First-principles data

| compound | space group | system | functional | remark | highest Γ-point phonon frequency [cm-1] | experiment |
|---|---|---|---|---|---|---|
| rock-salt LaP | Fm-3m | - | PET-OMat-S (machine-learned potential) | without LO-TO splitting | 141 | - |
| cubic Hf2Ga6C | Fm-3m, no. 225 | - | PET-OMat-S (machine-learned potential) | without LO-TO splitting | 254 | - |
| monoclinic LaAgSeTe | P21/c, no. 14 | - | PBEsol+D3(BJ) | without LO-TO splitting | 194 | - |
| ZnGeCl6 | - | sheet | CHGNet 0.3.0 (machine-learned potential) | without LO-TO splitting | 293 | - |
| AsSbSeTe2 | - | sheet, +1.5% in-plane biaxial strain | MACE-MPA-0 (machine-learned potential) | without LO-TO splitting | 199 | - |
| trigonal ordered ZnSe0.5Te0.5 | P3m1, no. 156 | - | PBE | without LO-TO splitting | 199 | - |
| trigonal IrSe2 | P-3m1, no. 164 | - | PBE+D3(BJ) | without LO-TO splitting | 219 | - |
| WZ InP | - | +1% (0001) biaxial strain | GFN1-xTB (tight binding) | without LO-TO splitting | 331 | unstrained InP (zinc blende, F-43m): highest zone-centre phonon 302 cm⁻¹ (confocal micro-Raman) |